Simulation summary

Compound & Symmetry & Case & lab value & Method & Result \\
\hline
PtZn & No. 187 & - & PtZn (P4/mmm): volume = 14.40 Å³/atom (diffraction) & PBEsol & average volume per atom 14 Å^3/atom \\
Sn$_2$PdAg & No. 164 & - & - & PBEsol & B$_0$ 93 GPa \\
half-Heusler BiAuCa & - & - & volume = 26.80 Å³/atom (diffraction) & LDA & average volume per atom 26 Å^3/atom \\
zinc-blende indium phosphide & - & uniaxial strain ε = +1% along [111] & unstrained InP (sphalerite, F-43m): band gap = 1.35 eV (at Γ) & HSE06 & calculated smallest valence-to-conduction band gap at the same k-point 1.267 eV \\
Al$_3$P$_2$As & No. 119 & same cell size and shape as Ga$_3$P$_2$As & - & HSE06@PBE & calculated smallest valence-to-conduction band gap at the same k-point 2.568 eV \\
CsCl-type LaMg & - & - & - & PBEsol & B$_0$ 37 GPa \\
β-magnesium silicide & - & - & volume = 21.34 Å³/atom (diffraction) & r2SCAN & average volume per atom 21 Å^3/atom \\
InYN$_2$ & No. 156 & - & - & PBE & electron effective mass 0.12 mₑ \\